DFT results

crystal; symmetry; case; functional; remark; volume [Å^3/atom]; measured
BaCo2P2; I4/mmm; -; DFT-PBEsol; -; 17.3; -
4H-ZnS; -; -1.6% biaxial strain in the (0001) plane; PET-MAD-S 1.6 (machine-learned potential); -; 19.2; unstrained ZnS (4-layer polytype, P63mc): volume 19.81 Å³/atom (diffraction)
Ga3Al2As4Sb; R3m; +1.6% biaxial strain in the (0001) plane; GFN1-xTB (tight binding); -; 24.5; -
VSnS4; P2/m; +0.75% biaxial strain in the (100) plane; PBE+D3(BJ); not the ground state; 19.6; -
TiWO5; Pmc21; -; PET-OMat-S (machine-learned potential); -; 16.8; -
Al2TaNbN4O2; P1; -1% biaxial strain in the (001) plane; DFT-PBE; -; 16.4; -
AgCuPdSn; Pm; -2.4% biaxial strain in the (100) plane; DFT-PBEsol; -; 15.6; -
SrCaHf2O6; P4/mmm; -; DFT-PBE; -; 14.1; -